Compound  Space group  Case  Method  Remark  Result  lab value
AlB2-type ScB₂  -  -  PET-OMAD-S (machine-learned potential)  without LO-TO splitting  ω_max(Γ) 767 cm-1  -
tetragonal LaC2  I4/mmm  -1% uniaxial strain along [110]  MACE-MPA-0 (machine-learned potential)  -  mean atomic volume 17.1 A^3/atom  unstrained LaC2 (I4/mmm): volume 16.95 Å³/atom (diffraction)
Al₃BN₂P₂  No. 115  -  LDA  -  minimum optical phonon frequency ω_min at the Γ point (imaginary modes negative) 165.7 cm-1  -
OsZr  No. 221  -  RPBE  -  mean atomic volume 17.9 A^3/atom  volume 17.37 Å³/atom (diffraction)
GaIn₂N₃  No. 71  -  GGA-PBEsol  -  electron band mass 0.09 m₀  -
alpha-GeTe  No. 160  at 3 GPa  GGA-PBEsol  -  polycrystalline shear modulus in the Voigt-Reuss-Hill approximation 44.06 GPa; Young's modulus E in the Hill approximation 106.6 GPa; elastic stiffness coefficient c11 130.2 GPa; elastic stiffness coefficient c12 24.33 GPa; elastic stiffness coefficient c13 40.82 GPa  GeTe (R3m) at ambient pressure: shear modulus 23.4 GPa (ultrasonic pulse-echo time of flight); GeTe (rhombohedral, R3m) at ambient pressure: Young's modulus 58.5 GPa (ceramic, 300 K, derived from ultrasonic sound velocities)
B3 AlP  -  +1.5% biaxial strain in the (001) plane  GGA-PBE  -  directionally averaged hole effective mass (harmonic mean) 0.337 m₀; E_strained − E_unstrained 3.609 meV per atom; mean in-plane normal stress in the tension-positive convention 1.820 GPa  -
B2 AlCo  -  -  GGA-PBEsol  -  Debye temperature derived from elastic moduli 638.4 K  Debye temperature 630 K (calorimetric, adiabatic low-temperature calorimetry)
hcp Tl  -  -  r²SCAN  doubtful  calculated density 11.22 g/cc  density 11.85 g/cm³ (hcp, 298 K)
Mg₂CaN₂  No. 164  -  PBEsol on HSE06 bands + SOC  -  electron mobility (directional average, 300 K) 324.7 cm²/(V s); electron mobility in the ab plane at room temperature 293.7 cm²/(V s); electron mobility parallel to c at room temperature 386.7 cm²/(V s); electron mobility (strain-plane average, 300 K) 293.7 cm²/(V s); μe at room temperature (⊥ strained plane) 386.7 cm²/(V s)  -
LiMgN  F-43m  -  LDA  -  mean atomic volume 9.9 A^3/atom  -
AlSb  F-43m  -  LDA  -  electron band mass 0.34 m₀  electron mass 0.3 m_e (optical)
InNaO₂  No. 166  +0.5% uniaxial strain along [0001]  GGA-PBEsol  doubtful  directionally averaged hole effective mass (harmonic mean) 1.433 m₀  -
Mo₃Nb₂  No. 166  -  r²SCAN  -  formation enthalpy -0.12 eV atom⁻¹  -
C54 TiSi₂  -  -  MACE-MPA-0 (machine-learned potential)  -  mean atomic volume 14.0 A^3/atom  volume 14.14 Å³/atom (diffraction)
ZnO  No. 216  -  GGA-PBE  -  directionally averaged hole effective mass (harmonic mean) 0.350 m₀  ZnO (wurtzite, P63mc): hole mass 0.59 m_e
rhombohedral YOF  R-3m  at 5 GPa  GGA-PBEsol  -  computed smallest valence-to-conduction band gap at the same k-point 5.027 eV  YOF (R-3m) at ambient pressure: band gap 7.2 eV (powder)
altaite (PbTe)  -  +2.25% biaxial strain in the (001) plane  GFN1-xTB (tight binding)  -  mean atomic volume 31.6 A^3/atom  unstrained PbTe (Fm-3m): volume 33.61 Å³/atom (298 K, diffraction)
cubic CdTe  -  +1.5% biaxial strain in the (001) plane  HSE06@PBE  -  computed smallest valence-to-conduction band gap at the same k-point 1.318 eV  unstrained CdTe (zinc blende, F-43m): band gap 1.5 eV
zinc-blende GaP  No. 216  at 1.5 GPa  GW (G₀W₀@PBE)  -  computed band-gap energy 2.16 eV  GaP (F-43m) at ambient pressure: band gap 2.26 eV (approximate)
GeSiC₂  No. 187  +0.75% shear strain between [11-20] and [0001]  PBEsol on HSE06 bands + SOC  -  electron mobility (directional average, 300 K) 158.6 cm²/(V s); one-third of the trace of the hole mobility tensor at room temperature 51.32 cm²/(V s)  -
half-Heusler SnNiZr  No. 216  -  PET-OMAD-S (machine-learned potential)  -  mean atomic volume 18.6 A^3/atom  volume 19.04 Å³/atom (diffraction)
AlGaN₂  No. 156  -2.4% biaxial strain in the (0001) plane  RPBE  -  electron band mass 0.23 m₀  -
rock-salt TiN  -  -  LDA  -  mean atomic volume 9.1 A^3/atom  volume 9.49 Å³/atom (diffraction)
MgO  Fm-3m  +2.4% biaxial strain in the (001) plane  HSE06@PBE  -  computed smallest valence-to-conduction band gap at the same k-point 6.074 eV  unstrained MgO (Fm-3m): band gap 8.0 eV (probably optical gap)
rock-salt BaSe  No. 225  -1% uniaxial strain along [110]  PBEsol+SOC  doubtful  electron band mass 0.38 m₀  -
ZnAuAs  No. 216  -  LAK  -  density of states within about 0.2 eV of the Fermi energy 0.224 states/eV per atom; Fermi velocity averaged over the Fermi surface 7.764 10⁵ m/s  -
hcp Sc  P63/mmc  -  r²SCAN  -  electron-phonon resistivity at 300 K 57.9 μΩ-cm  resistivity 56.2 μΩ cm (electrical conductivity)
brucite MgH₂O₂  No. 164  +3% biaxial strain in the (0001) plane  PBE+D3(BJ)  -  polycrystalline shear modulus in the Voigt-Reuss-Hill approximation 40.08 GPa; Young's modulus E in the Hill approximation 93.57 GPa; elastic stiffness coefficient c11 139.5 GPa; elastic stiffness coefficient c12 31.74 GPa; elastic stiffness coefficient c13 10.40 GPa  unstrained MgH2O2 (P-3m1): shear modulus 35.8 GPa (Brillouin elastic constants); unstrained MgH2O2 (brucite (CdI2-type, trigonal), P-3m1): C12 44.4 GPa (single crystal, 300 K, Brillouin spectroscopy); unstrained MgH2O2 (brucite, trigonal, P-3m1): C11 156.7 GPa (single crystal, 300 K, Brillouin scattering), C13 12 GPa (single crystal, 300 K, Brillouin scattering)
AlGaP₂  No. 115  -  optB88-vdW  -  mean atomic volume 21.3 A^3/atom  -
AlB2-type VB2  P6/mmm  at 15 GPa  LDA  -  mean atomic volume 7.2 A^3/atom  VB2 (P6/mmm) at ambient pressure: volume 7.82 Å³/atom (diffraction)
YAlO₃  No. 156  -  HSE06@PBE  -  computed smallest valence-to-conduction band gap at the same k-point 4.813 eV  -